{"compound": "LaY₂ScO₆", "space_group": "R3, rhombohedral", "system": "+2% uniaxial deformation along [112̄0]", "method": "HSE06 hybrid DFT", "calculated Eg [eV]": 5.79}
{"compound": "BiCu", "space_group": "P6₃/mmc, hexagonal", "method": "DFT (PBEsol)", "cell volume per atom [Å3/atom]": 21.0}
{"compound": "PtPb₄", "space_group": "Ccce, orthorhombic", "method": "DFT (PBEsol)", "density of states N(E) averaged over approximately EF ± 0.4 eV [states/eV per atom]": 0.432}
{"compound": "TeSe", "space_group": "Cmcm", "method": "PET-MAD-S 1.6 (machine-learned potential)", "cell volume per atom [Å3/atom]": 27.3}
{"compound": "ScCdInO₄", "space_group": "R3m, rhombohedral", "method": "AM05", "cell volume per atom [Å3/atom]": 13.9}
{"compound": "wurtzite InSb", "method": "r2SCAN meta-GGA", "cell volume per atom [Å3/atom]": 35.2, "lab value": "InSb (F-43m): volume = 33.98 Å³/atom (diffraction)"}
{"compound": "PbSi₃Ge₄", "space_group": "Pm, monoclinic", "method": "PET-MAD-S 1.6 (machine-learned potential)", "cell volume per atom [Å3/atom]": 23.8}
{"compound": "cubic AlP", "system": "at the lattice parameters of GaP", "method": "HSE06@PBE", "calculated Eg [eV]": 2.28, "lab value": "unstrained AlP (F-43m): band gap = 2.45 eV (300 K, indirect absorption edge)"}